Within HSE, Bi2ThO4Cl2 (space group I4/mmm) is found to have a calculated energy band gap of 3.28 eV. NaYPo2 (space group P-3m1) was studied in HSE, where its calculated minimum vertical gap between the valence and conduction bands equals 2.31 eV. GeIrS (space group Pca2_1) was studied in r2SCAN+rVV10, where its crystallographic density D_x equals 9.99 g/cm³, its cohesive energy equals 5.28 eV atom⁻¹ and its D(E_F) equals 0.591 per eV per atom. ScGa6AlO12 (space group R3) was studied in r²SCAN, where its ionisation energy of a hydrogen-like donor equals 24.41 meV, its hydrogenic donor radius equals 20.0 Å and its effective static dielectric constant seen by a point charge equals 14.7. Within r2SCAN+rVV10, LaPt3S4 (space group Pm-3n) is found to have a net magnetization of 0.00 Bohr magnetons per atom. Within HSE, zinc-blende beryllium sulfide is found to have a net magnetization of 0.00 Bohr magnetons per atom. NaB2AsO6 (space group R-3) was studied in r²SCAN, where its crystallographic density D_x equals 3.68 g/cm³, its energy relative to the most stable decomposition products equals 28 meV per atom and its cohesive energy equals 5.42 eV atom⁻¹. Within r²SCAN, TaReO6 (space group Fm-3m) is found to have an atomic volume of 13.9 Å3/atom. Within r²SCAN, antifluorite sodium sulphide is found to have an atomic volume of 23.0 Å3/atom. When it is measured, the volume is 23.39 Å³/atom (diffraction). KPd3Si (space group Pm-3m) was studied in r2SCAN+rVV10, where its crystallographic density D_x equals 6.51 g/cm³, its energy relative to the most stable decomposition products equals 362 meV per atom, its cohesive energy equals 3.94 eV atom⁻¹ and its D(E_F) equals 0.88 per eV per atom. Within r²SCAN, hydrogen in an interstitial position (H_i) in YMgNi4 (space group F-43m) is found to have a single-atom hydrogen binding energy in the host of 0.23 eV, an effective volume of one added hydrogen atom of 4.6 Å3 and a change in total magnetic moment of the cell on adding one H atom of -0.38 Bohr magnetons. the Pd(111)-supported Pt layer under an external strain of −2% was studied in RPBE with the computational hydrogen electrode, where its oxygen reduction overvoltage equals 0.480 V and its hydrogen evolution reaction (HER) overpotential equals 0.21 V. Within r²SCAN, Si: the Si(001) surface with 1 B, 2 Cl and 1 H added, structure 5a9f61 is found to have a total energy change from the initial state of -1.17 eV. Within r2SCAN+rVV10, Tl8Si3Te3S7 (space group P1) is found to have a net magnetization of 0.00 Bohr magnetons per atom. The (01-12) surface of ZnSnF6 (space group R-3) was studied in rev-vdW-DF2, where its specific surface energy equals 0.41 J/m2. Ge: the Ge(001) surface with 3 P and 3 H added, structure c9de33 was studied in r²SCAN, where its total energy change from the initial state equals -0.20 eV. the Ba center in 10-nm-thick Ga24In12N36 was studied in HSE06 multiphonon and radiative capture coefficients in Shockley-Read-Hall statistics, where its log₁₀ τ_SRH equals -8.38 s. Within GGA-PBE, a BaSrAgGe2(0 1 0) slab (space group Cmcm) is found to have a specific surface energy of 0.20 J/m2. Within GGA-PBEsol, sodium hexafluorozirconate (space group P-62m) is found to have an atomic volume of 11.3 Å3/atom. Experimentally, Na2ZrF6 (P21/c) has a volume of 13.34 Å³/atom (diffraction). CsRbPtGe (space group R3m) was studied in r2SCAN+rVV10, where its atomic volume equals 41.1 Å3/atom. Within the learned potential PET-MAD (on structures that it relaxed and DFT didn't), La2Mg3Al (space group P4_332) (ion: H, by: interstitial) is found to have a migration energy of interstitial hydrogen from a machine-learned potential of 0.23 eV and an E_m (H_i, 3D, MLIP) of 0.23 eV. NaVN2 (space group Pna2_1) was studied in r²SCAN, where its crystallographic density D_x equals 3.13 g/cm³, its energy relative to the most stable decomposition products equals -63 meV per atom and its cohesive energy equals 4.75 eV atom⁻¹. lutetium oxyiodide (space group P4/nmm) was studied in HSE, where its calculated energy band gap equals 4.20 eV. La2BiI2 (space group R-3m) was studied in r2SCAN+rVV10, where its atomic volume equals 40.0 Å3/atom.